Al2 Ga2 N1 P3 [No. 1], neutral Al vacancy (V_Al) (next to 2 N), 32-atom cell
functional: vdW-DF-C09
calculated largest gap near EF: 0.924 eV
calculated E_LUMO − E_HOMO: 0.000 eV

sillimanite (Al2SiO5), substitutional Cu on the Al site (Cu_Al) (6-fold site), 1 in 8
functional: HISS
calculated largest gap near EF: 4.312 eV
calculated E_LUMO − E_HOMO: 3.305 eV
total spin moment per cell: 2 μB
max. atomic spin moment ms: 1.226 μB
expt.: undoped Al2SiO5 (Pnma): band gap = 9.1 eV (single crystal, XPS valence edge plus core-level electron energy loss onset)

Fe4 Si3 Ti1 [No. 123]
functional: HSE
calculated largest gap near EF: 1.147 eV
calculated E_LUMO − E_HOMO: 1.147 eV

Al5 Ga3 P5 Sb3 [No. 25], substitutional Si on the Al site (Si_Al) (site 2 of 5), 1 in 10
functional: r2SCAN+rVV10
calculated largest gap near EF: 0.518 eV
calculated E_LUMO − E_HOMO: 0.000 eV

SbTeBr [C2/m]
functional: M11
calculated largest gap near EF: 4.695 eV
calculated E_LUMO − E_HOMO: 4.695 eV

Li6 O6 U1 [No. 166], substitutional Na on the Li site (Na_Li), 16.7% Na
functional: HSE
calculated largest gap near EF: 4.149 eV
calculated E_LUMO − E_HOMO: 4.149 eV

Ag1 Al1 Mg2 Te4 [No. 121]
functional: HSE
calculated largest gap near EF: 2.667 eV
calculated E_LUMO − E_HOMO: 2.667 eV

Hg2 S6 Te1 Zn5 [No. 160], substitutional Bi on the S site (Bi_S) (site 2 of 6), 1 in 18
functional: HISS
calculated largest gap near EF: 0.386 eV
calculated E_LUMO − E_HOMO: 0.000 eV

Ca3 O6 U1 [No. 148], substitutional Sc on the Ca site (Sc_Ca), 1 in 12
functional: HSE
calculated largest gap near EF: 1.957 eV
calculated E_LUMO − E_HOMO: 1.081 eV
total spin moment per cell: 1 μB
max. atomic spin moment ms: 1.064 μB

B6 Ba2 O12 Pb1 [No. 148]
functional: LAK
calculated largest gap near EF: 4.456 eV
calculated E_LUMO − E_HOMO: 4.456 eV

Ag1 Al1 Te4 Zn2 [No. 121], substitutional In on the Al site (In_Al), 1 in 4
functional: DD-r2SCANH
calculated largest gap near EF: 2.001 eV
calculated E_LUMO − E_HOMO: 2.001 eV

zircon LuVO4, substitutional S on the O site (S_O), 1 in 24
functional: AK13
calculated largest gap near EF: 2.810 eV
calculated E_LUMO − E_HOMO: 2.810 eV
expt.: undoped LuVO4 (I41/amd): band gap = 3.8 eV (single crystal)

orthorhombic LaYO3 [Pnma], Sr substituting for Y, 1 in 8
functional: GGA-PBEsol
calculated largest gap near EF: 4.366 eV
calculated E_LUMO − E_HOMO: 0.000 eV

Al1 Ga1 In2 P4 [No. 38], substitutional Si on the P site (Si_P) (next to 2 Ga and 2 In), 1 in 24
functional: r2SCAN+D4
calculated largest gap near EF: 1.480 eV
calculated E_LUMO − E_HOMO: 0.000 eV
expt.: undoped Al0.25Ga0.25In0.5P (alloy, F-43m): band gap = 2.25 eV (disordered alloy, at direct-indirect crossover composition)

Cl1 I2 Zr1 [No. 38]
functional: HISS
remark: doubtful
calculated largest gap near EF: 1.308 eV

Ac1 Cl4 K1 [No. 123]
functional: HSE
calculated largest gap near EF: 5.867 eV
calculated E_LUMO − E_HOMO: 5.867 eV